## Be1 Ca3 Ge6 in Pm, No. 6
r²SCAN+SOC results
volume per atom: 22.6 Å³ per atom

## Fe1 Pb1 Ru1 Zr1 in F-43m, No. 216
DFT (PBEsol) results
volume per atom: 16.2 Å³ per atom

## Cd5 Hg1 S3 Se3 in P3m1, No. 156
rev-vdW-DF2 results
volume per atom: 27.9 Å³ per atom

## Ba2 Hf1 S1 Se1 Te2 in Immm, No. 71, (010) plane strained biaxially by -0.8%
HSE06 hybrid DFT results
volume per atom: 31.9 Å³ per atom

## Nb1 S4 Se4 W3 in P-6m2, No. 187, (0001) plane strained biaxially by -2%
rev-vdW-DF2 results
volume per atom: 18.9 Å³ per atom

## As1 Br1 Cl2 Mn3 in Pm, No. 6, (010) plane strained biaxially by -1.5%
DFT (PBEsol) results
volume per atom: 26.8 Å³ per atom

## C4H12F4O2Se2Sn2 in P-1, No. 2, 2 GPa
r²SCAN+D3(BJ)-ATM results
volume per atom: 10.6 Å³ per atom

## HBr phase III, (001) plane strained biaxially by -1.2%
r²SCAN+D3(BJ) results
remark: doubtful
volume per atom: 21.6 Å³ per atom
expt.: unstrained HBr (Cmc21): volume = 23.36 Å³/atom (diffraction)